Computed values

Compound & Space group & Case & Theory & Volume [Å3/atom] & measured \\
\hline
Al5C4 & R3m & no spin & DFT-r2SCAN & 12 & - \\
Nb₂O₇Si & C2, #5 & - & r2SCAN+rVV10 & 12 & - \\
N₃NiTi₂V₂ & Cmcm, #63 & - & DFT-r2SCAN & 10 & - \\
CrMg₃N₆Ti₂ & P2/c, #13 & - & DFT-PBEsol & 9 & - \\
BiSb & Pnma, #62 & - & DFT-r2SCAN & 35 & - \\
CVZn & P4/mmm, #123 & - & DFT-r2SCAN & 11 & - \\
GeIr₅Mo₄ & Amm2, #38 & - & DFT-r2SCAN & 15 & - \\
TiIr2O7 & C2/m & - & r2SCAN+rVV10 & 11 & - \\
La2V5Sb3 & Amm2 & - & r2SCAN+rVV10 & 23 & - \\
LaPdSb & P63mc & - & DFT-r2SCAN & 26 & - \\
FeIrY & Imma, #74 & - & DFT-r2SCAN & 17 & - \\
GaInO₂ & I4̄m2, #119 & - & DFT-r2SCAN & 15 & - \\
Ga₂Ni₂O₅ & Cm, #8 & - & r2SCAN+U & 10 & - \\
O₆SbV₂ & P4₂/mnm, #136 & - & r2SCANh & 10 & - \\
BeF₂ & Ia3̄d, #230 & - & r2SCAN0 & 13 & BeF2 (P6222): volume 12.43 Å³/atom (diffraction) \\
CoS2 & P63/mmc & - & DFT-r2SCAN & 15 & CoS2 (Pa-3): volume 14.16 Å³/atom (295 K, diffraction) \\
Cr₂Ge₃MnTi₃ & Amm2, #38 & - & DFT-r2SCAN & 15 & - \\
CuMnP₂Zn & Pm, #6 & - & r2SCAN+rVV10 & 14 & - \\
Cs4Mn3(AsF6)F9 & Cmcm & - & r2SCAN+U & 19 & - \\
Fe₄Ge₂Si₄Y₃ & Cmmm, #65 & - & DFT-r2SCAN & 17 & - \\
Mo₅Si₂ & Pmm2, #25 & - & DFT-r2SCAN & 14 & - \\
AgCu2PO4 & P-1 & - & r2SCAN+rVV10 & 12 & - \\
Cd₃Cr₉S₁₅Te & Pm, #6 & - & DFT-r2SCAN & 20 & - \\
AsCaLi & P6̄2m, #189 & - & DFT-r2SCAN & 21 & - \\